[HSE06] Mg2ZnO3 in No. 164: E_f = -2.34 eV per atom
[r2SCAN] Cu3AgBe4 in No. 123: E_f = -0.03 eV per atom
[HSE06] Ba3B2Te6 in No. 167: E_f = -0.94 eV per atom
[r2SCAN+U] K2FeO4 in No. 62: E_f = -1.40 eV per atom; vs measured: formation enthalpy = -1.521 eV/atom
[r2SCAN] Tl2MgO4 in No. 91: E_f = -1.39 eV per atom
[r2SCAN] Mo3OsPt2 in No. 123: E_f = -0.21 eV per atom
[r2SCAN+rVV10] Cs4AsO3 in R-3m: E_f = -1.48 eV per atom
[r2SCAN] HfPt5Sb2 in No. 139: E_f = -0.80 eV per atom
[r2SCAN] Nb12Si11B in No. 38: E_f = -0.61 eV per atom
[r2SCAN] WCoB in No. 62: E_f = -0.37 eV per atom
[r2SCAN+rVV10] B3Se2S in P-3m1: E_f = -0.29 eV per atom
[r2SCAN] Y6ZnS5 in No. 129, no spin: E_f = -1.96 eV per atom
[r2SCAN] CaBe2N2 in No. 140: E_f = -1.27 eV per atom
[r2SCANh] Be15Tl2Ge15P32 in P-4: E_f = -0.30 eV per atom
[r2SCAN+rVV10] NbS3-HP in No. 11: E_f = -0.97 eV per atom
[r2SCAN] CoTe2 in No. 60: E_f = -0.14 eV per atom; vs measured: CoTe2 (Pnnm): formation enthalpy = -19.5 kcal/mol (measured at 603-723 K, corrected to 298 K with estimated heat capacity change, emf cell)
[r2SCANh] NbPtAl in No. 216: E_f = -0.86 eV per atom
[optB86b-vdW] In(HF)(HF2)F2 in No. 2: E_f = -2.06 eV per atom
[r2SCAN] Ga3SnRu4(BO3)8 in No. 2: E_f = -2.00 eV per atom
[r2SCAN] ScTiSb in No. 129: E_f = -0.81 eV per atom
[r2SCAN] Lu2WO6 in P42/mnm: E_f = -3.21 eV per atom
[r2SCAN] V6SiC4 in No. 63: E_f = -0.62 eV per atom
[r2SCAN+rVV10] In3TiSe3S2 in No. 147: E_f = -0.93 eV per atom
[PBEsol] Zr5Al4 in No. 193: E_f = -0.42 eV per atom; vs measured: formation enthalpy = -468 kJ/mol (Knudsen effusion)
[r2SCAN] SrLa3Cr2Ru2O12 in No. 1: E_f = -2.70 eV per atom
[r2SCAN] ZnO in No. 63: E_f = -1.51 eV per atom; vs measured: ZnO (wurtzite, P63mc): formation enthalpy = -83.2 kcal/mol, or -1.8 eV/atom
[r2SCAN] Zr5Si3 in I4/mcm: E_f = -0.82 eV per atom; vs measured: Zr5Si3 (P63/mcm): formation enthalpy = -613 kJ/mol, or -0.794 eV/atom
[r2SCAN+rVV10] RbV3O8 in No. 11: E_f = -2.57 eV per atom
[r2SCAN+U] olivine-type CaMnGeO4: E_f = -2.40 eV per atom
[r2SCAN+U+rVV10] CuGeO3 in No. 12: E_f = -1.43 eV per atom
[r2SCAN] Mg2SnO4 in No. 62: E_f = -2.36 eV per atom
[r2SCAN] GdSn23O47F in No. 38: E_f = -1.93 eV per atom